According to r2SCAN meta-GGA, ScNi4Ge2 [P42/mnm] has a volume of 13 Å³/atom.
According to r2SCAN+rVV10, NaLiCeBr6 [P-31c, trigonal] has a volume of 30 Å³/atom.
According to r2SCAN+rVV10, Ag2NiV2Te6 [P-1, triclinic] has a volume of 26 Å³/atom.
At the r2SCAN meta-GGA level, ScHf2NbCo8 [R3m, rhombohedral] shows a volume of 13 Å³/atom.
According to r2SCAN meta-GGA, K2LiSbO4 [I-4, tetragonal] has a volume of 16 Å³/atom.
At the r2SCAN+U level, MgCr3O(PO4)3 [P21/m, monoclinic] shows a volume of 11 Å³/atom.
According to r2SCAN meta-GGA, ScPdCu [Cmcm] has a volume of 16 Å³/atom.
At the r2SCAN meta-GGA level, RuZn2Ga [P21/m, monoclinic] shows a volume of 14 Å³/atom.
At the r2SCAN meta-GGA level, Sr8MgPt2 [C2/m, monoclinic] shows a volume of 39 Å³/atom.
At the r2SCAN+U level, Mn7V(PO4)12 [P1, triclinic] shows a volume of 11 Å³/atom.
According to r2SCAN meta-GGA, ordered Sr0.5Ca0.5S3 [C2, monoclinic] has a volume of 24 Å³/atom.
According to r2SCAN meta-GGA, PdGeBi [C2/m] has a volume of 22 Å³/atom.
At the r2SCAN meta-GGA level, Ta2Fe7 [Fmmm] shows a volume of 13 Å³/atom.
At the r2SCAN meta-GGA level, Nd2NiB10 [Pbam, orthorhombic] shows a volume of 10 Å³/atom. Experiment gives it a volume of 10.14 Å³/atom (diffraction).
At the r2SCAN meta-GGA level, RhSn2 [I4/mcm] shows a volume of 20 Å³/atom. When RhSn2 (I4/mcm) is measured, the volume is 19.37 Å³/atom (diffraction).
At the r2SCAN+rVV10 level, C12H8N4S [C2/c] shows a volume of 10 Å³/atom.
According to r2SCAN+U+rVV10, KHgCrCl6 [P-31c, trigonal] has a volume of 27 Å³/atom.
According to r2SCAN+rVV10, Rb4PbU3S12 [Im-3m, cubic] has a volume of 28 Å³/atom.
At the r2SCAN+U+rVV10 level, CsSrMnI6 [P1, triclinic] shows a volume of 44 Å³/atom.
At the r2SCAN meta-GGA level, YAgAl [Pnma, orthorhombic] shows a volume of 21 Å³/atom.
At the r2SCAN meta-GGA level, Ni2Ge [P4/nmm] shows a volume of 12 Å³/atom.
According to r2SCAN meta-GGA, Sr2WO5 [Cmcm, orthorhombic] has a volume of 17 Å³/atom.
According to r2SCAN meta-GGA, Ca6Ga2Sb [Immm, orthorhombic] has a volume of 31 Å³/atom.
At the r2SCAN meta-GGA level, V2WAl [P4/mmm, tetragonal] shows a volume of 15 Å³/atom.